Calculated properties

Task: estimate the r²SCAN result for ZnHgIn2F10 [P-1].
Answer: atomic volume 14 Å³/atom

Q: What does PBEsol+DMFT give for Au1 Mn1 Rh1 Ta1 [I-4m2, No. 119] (cell parameters taken from TaRhNiMn)?
A: The largest persistent d-electron local moment in the paramagnet is 2.313 Bohr magnetons and the largest instantaneous d-shell moment m_inst is 2.813 Bohr magnetons.

Q: What does r²SCAN give for As3 Ba1 Mg2 Sb1 Sr3 [Cm, No. 8]?
A: The direction-averaged hole mass m_h (harmonic mean) is 0.442 m0, the Γ-point frequency of the computational cell's topmost phonon branch is 266.9 cm-1 and the formation energy referenced to the Cm phases of BaSr₃Mg₂Sb₄ and BaSr₃Mg₂As₄ is 8.485 meV/atom.

Q: What does MS2 give for Ni2Cu2Ge [P-3m1]?
A: The calculated E_g is 0.0 eV.

Task: estimate the LDA result for Al5 As3 P2 [I-4m2, No. 119] ((110)-plane biaxial strain: +2%, cell clamped out of plane).
Answer: E(ε) − E(0) 9.220 meV/atom and half-trace of the in-plane stress tensor (compression negative) 3.319 GPa

Task: estimate the r²SCAN result for Cu1 S2 Y1 [P3m1, No. 156].
Answer: atomic volume 20 Å³/atom
In the lab, Cu1 S2 Y1 (Pnma) shows a volume of 21.06 Å³/atom (diffraction).

Q: What does r²SCAN+SOC give for Au2 Ga1 Y3 [P4/mmm, No. 123]?
A: The atomic volume is 23 Å³/atom.

Q: What does mBEEF give for Pb3 Se2 Sn1 Te2 [R3m, No. 160] (remark: doubtful: it includes the strain energy of another functional's geometry)?
A: The E_form is -0.4 eV atom⁻¹.